Formula & Symmetry & System & lab value & Theory & Volume [Å³/atom] \\
\hline
MgAgPdAu & Pmmm & - & - & r2SCAN+D3(BJ)-ATM & 16.2 \\
BiGaK$_2$O$_4$ & P2/m & - & - & MACE-MPA-0 (machine-learned potential) & 15.5 \\
SnPbAgLiS$_2$Se$_2$ & P1 & - & - & TPSS & 25.1 \\
NiMgO$_2$ & Pmmm & -1.5% uniaxial deformation along [001] & - & DFT-r2SCAN & 9.0 \\
Nb$_5$VN$_6$ & P-62m & - & - & DFT-HSE06 & 10.1 \\
Pb$_2$Na$_2$S$_3$ & C2/m & -0.75% uniaxial deformation along [001] & - & DFT-r2SCAN & 28.6 \\
TaCaNO2 & P4mm, no. 99 & - & - & DFT-PBEsol & 13.1 \\
Ni$_2$W & Immm & - & - & SevenNet-l3i5 (machine-learned potential) & 12.5 \\
2H-WSe2 & P63/mmc & -1% uniaxial strain along [11-20] & unstrained WSe2 (P63/mmc): volume 20.26 Å³/atom (diffraction) & r2SCAN+D3(BJ) & 20.4 \\
alpha-SrSiO$_3$ & C2/c & (001) in-plane biaxial strain of +1.2% & unstrained SrSiO3 (C2/c): volume 14.87 Å³/atom (293 K, diffraction) & MACE-MPA-0 (machine-learned potential) & 15.7 \\
Ga$_2$Ca$_3$As$_4$ & C2/c & - & - & PET-MAD-S 1.6 (machine-learned potential) & 24.3 \\
TiAs$_2$S$_6$ & R3 & - & - & PET-OMAD-S+D3(BJ) (machine-learned potential) & 21.0 \\
CoPt3Al4 & R3 & at 3 GPa & - & r2SCAN+rVV10 & 13.6 \\
Cu$_3$AgPt & Cm & - & - & DFT (LDA) & 12.9 \\
Ir$_3$Ru$_3$W$_2$ & Amm2 & - & - & optB86b-vdW & 14.3 \\
SBr & Aea2 & at 6 GPa & SBr (Aea2) at ambient pressure: volume 30.02 Å³/atom (diffraction) & r2SCAN+rVV10 & 22.2 \\
Zr2VIn3 & R-3m & - & - & DFT-r2SCAN & 21.0 \\
Cd$_2$MgS$_2$Se & Imm2 & - & - & DFT (LDA) & 24.4 \\
TiSi$_2$C$_3$ & P6$_3$mc & - & - & PET-MAD-S 1.6+D3(BJ) (machine-learned potential) & 11.1 \\
In3Al3NP5 & P3m1 & +1.5% uniaxial strain along [1-100] & - & rMS-RPBEl & 21.9 \\
Y$_3$LaGePTe$_2$ & Pm & - & - & DFT-PBEsol & 26.9 \\
PtNi3O6 & R3 & - & - & DFT-HSE06 & 9.7 \\
CoSi & C2/m & - & - & DFT-r2SCAN & 11.9 \\
Ti4CdAg & P4/mmm & - & - & MACE-MPA-0 (machine-learned potential) & 17.8 \\
Sn$_3$InAg$_4$Sb$_4$ & Pm & - & - & DFT-PBEsol & 23.1 \\
Au$_4$Pt$_2$Ba & I4/mmm & - & - & DFT-HSE06 & 19.9 \\
ZnS & P63mc & at 10 GPa & ZnS (10-layer polytype, P63mc) at ambient pressure: volume 19.76 Å³/atom (diffraction) & SevenNet-0 (machine-learned potential) & 18.1 \\
Ge$_2$In$_2$STe$_4$ & P-3m1 & - & - & DFT (LDA) & 26.4 \\
Y2SnN2 & I4/mmm & - & - & DFT-r2SCAN & 17.3 \\
InTa & P2$_1$3 & - & - & DFT-r2SCAN & 20.0 \\
AlIn$_2$As$_3$ & Cm & - & - & DFT-r2SCAN & 22.2 \\
ilmenite-type ZnTiO3 & R-3 & - & - & r2SCAN+rVV10 & 10.2 \\